SiO2 (space group Cc), +4.5% shear strain between [010] and [001]; HSE06; calculated direct band gap: 7.406 eV; strain-induced change in total energy: 2.678 meV per atom; shear stress: 1.239 GPa [lab value: unstrained SiO2 (P42/mnm): optical gap 8.75 eV (single crystal, 290 K, optical absorption threshold)]
Al4Ga4Se7S (space group P3m1), ε_biax = +3% in the (0001) plane; LDA; calculated direct band gap: 0.300 eV
C3H5AuClN (space group P2_1/m); evGW0@r²SCAN; calculated direct band gap: 6.312 eV
AlSc3N4 (space group P2/m), +1.5% (100) biaxial strain, out-of-plane dimension fixed; PBEsol; calculated direct band gap: 0.148 eV
GaBPAs (space group R3m); HSE06; calculated direct band gap: 2.031 eV
TlCs3F4 (space group R3m); PBE0; calculated direct band gap: 6.546 eV
Zn2SeS (space group P-4m2); DD-RSH-CAM; calculated direct band gap: 3.324 eV
ZrNAt (space group Pmmn); HSE06+D3(BJ); calculated direct band gap: 1.572 eV; directionally averaged hole effective mass (harmonic mean): 0.287 mₑ
C6H14F2N2O10Sn2 (space group P-1), P = 2 GPa; sX-LDA; calculated direct band gap: 3.495 eV; directionally averaged hole effective mass (harmonic mean): 2.183 mₑ
CO2 (space group Pa-3); HSE06+D3; calculated direct band gap: 8.562 eV
Zn4S2SeTe (space group P3m1), under uniaxial strain of +1% in the [0001] direction; HSE06@PBE; calculated direct band gap: 1.032 eV
C16H4Cl4N4 (space group P-1), P = 1.5 GPa; HSE12s; calculated direct band gap: 2.279 eV
NaCsBr2 (space group P4/nmm), ε_biax = +1.5% in the (001) plane; PBEsol; calculated direct band gap: 4.056 eV
SrCu2SiS4 (space group P-42c), at 3 GPa; mBEEF; calculated direct band gap: 1.391 eV [lab value: SrCu2SiS4 (P31) at ambient pressure: smallest direct gap 3.4 eV (powder, diffuse reflectance)]
Bi3SbSeTe5 (space group R3m); LDA; calculated direct band gap: 0.401 eV
CSi5 (space group R32); PBE0; calculated direct band gap: 2.235 eV